Simulation summary

* rhombohedral AuGaO$_2$ [R$\bar{3}$m], at 15 GPa: PBEsol electronic density of states near the Fermi level (within about 0.2 eV) 0.040 states/eV per atom
* trigonal BBaBrO$_3$Pb [P3], +1.2% biaxial strain in the (0001) plane: r2SCAN calculated band gap 4.42 eV
* trigonal Mg$_2$P$_2$Sr [P$\bar{3}$m1]: PBEsol+D3 atomic volume 22.5 Å3/atom
* cubic ordered Hf$_{0.5}$Zr$_{0.5}$Re$_2$ [F$\bar{4}$3m]: r2SCAN formation energy per atom -0.38 eV/atom
* Mn2AlSi [P4/mmm]: PET-OMat-S (machine-learned potential) formation energy per atom -0.35 eV/atom
* LaPbO [P4/nmm]: HSE06 atomic volume 24.2 Å3/atom
* rhombohedral Ga$_2$S$_3$ (digallium trisulfide) [R$\bar{3}$]: PET-MAD-S 1.6 (machine-learned potential) atomic volume 18.7 Å3/atom [experiment: Ga2S3 (Cc): volume = 21.34 Å³/atom (294 K, diffraction)]
* monoclinic Ti$_2$S$_3$ (dititanium trisulfide) [C2/m], on the lattice of Sc2S3: HSE06 magnetic moment 0.40 Bohr magnetons per atom
* triclinic AlGaSSeTe [P1]: HSE06 m$_h$* (harmonic average over directions) 0.794 m0, energy of mixing ΔE$_{mix}$ (reference states: GaAlS$_2$Se and GaAlTe$_2$Se, both in space group Cm) 11.84 meV atom⁻¹
* monoclinic Br$_2$IOTa [C2/m]: HSE06+D3(BJ) calculated band gap 2.16 eV
* monoclinic Cs$_2$F$_6$Li$_3$Na [C2]: r2SCAN formation energy per atom -2.98 eV/atom
* Ta3MoGa2C2 [P3m1]: PBEsol (remark: without LO-TO splitting) highest Γ-point phonon frequency 687 1/cm
* Na2CdO2 [I4/mmm]: PET-OMat-S (machine-learned potential) atomic volume 16.0 Å3/atom
* orthorhombic B$_2$NbV [Pmc2$_1$]: PET-OMat-S (machine-learned potential) atomic volume 10.4 Å3/atom
* orthorhombic CaCu$_4$La [Imm2]: PBEsol lowest Γ-point phonon frequency excluding acoustic modes (imaginary reported as negative) 90.33 1/cm
* cubic Sr$_2$NF (strontium nitride fluoride) [Fd$\bar{3}$m]: DD-r2SCANH calculated band gap 3.19 eV
* orthorhombic CGe$_2$Si$_2$ [Imm2]: PET-OMAD-S (machine-learned potential) θ$_D$^el 477.4 K
* trigonal BaMgO$_8$S$_2$ [P$\bar{3}$m1]: LDA calculated lowest direct bandgap 5.699 eV
* tetragonal Cl$_4$K$_2$O$_2$Ru [I4/mmm]: M06-2X calculated band gap 5.98 eV
* tetragonal CSi$_5$ [I$\bar{4}$m2]: PBEsol electronic density of states near the Fermi level (within about 0.2 eV) 0.068 states/eV per atom
* rhombohedral Ni$_3$Pt [R$\bar{3}$m]: PBEsol (remark: without LO-TO splitting) highest Γ-point phonon frequency 293 1/cm
* D022 TaAl3 [I4/mmm], -1% biaxial strain in the (001) plane: BEEF-vdW lowest Γ-point phonon frequency excluding acoustic modes (imaginary reported as negative) 159.9 1/cm
* hexagonal Mo$_3$NiRu$_2$ [P$\bar{6}$m2]: HSE06 electronic density of states near the Fermi level (within about 0.2 eV) 0.577 states/eV per atom
* rhombohedral ordered MgSe$_{0.25}$Te$_{0.75}$ [R3m]: PBEsol formation energy per atom -0.91 eV/atom
* tetragonal Ba$_2$BiNa$_2$Sb [P$\bar{4}$m2]: PET-MAD-S 1.6 (machine-learned potential) lowest Γ-point phonon frequency excluding acoustic modes (imaginary reported as negative) 26.05 1/cm
* trigonal FIrS [P3m1]: HSE06+D3 atomic volume 15.8 Å3/atom
* trigonal Cd$_2$MgSe$_3$ [P$\bar{3}$m1]: PBEsol modulus of rigidity (Hill average) 35.17 GPa, Young's modulus (Voigt–Reuss–Hill average) 90.18 GPa, elastic tensor component C$_{11}$ 115.2 GPa, elastic tensor component C$_{12}$ 43.74 GPa, elastic tensor component C$_{13}$ 47.89 GPa, elastic tensor component C$_{33}$ 111.2 GPa
* trigonal AlO$_6$ScW [P$\bar{3}$1c]: DD-RSH-CAM calculated band gap 4.96 eV
* rhombohedral Al$_4$Ni [R$\bar{3}$m]: r2SCAN+SOC electronic density of states near the Fermi level (within about 0.2 eV) 0.391 states/eV per atom
* AgIn5 [P4/mmm]: MACE-MPA-0 (machine-learned potential) elastic tensor component C$_{44}$ 2.64 GPa, polycrystalline Poisson's ratio ν (Hill average) 0.440, v$_L$ (polycrystal) 2.398 km s⁻¹, isotropic aggregate V$_S$ 0.783 km s⁻¹, θ$_D$^el 90.41 K
* CaGaIn5 [P4/mmm]: PET-MAD-S 1.6 (machine-learned potential) atomic volume 25.8 Å3/atom
* trigonal HfSe$_6$Zr$_2$ [P$\bar{3}$1m]: vdW-DF-C09 atomic volume 24.5 Å3/atom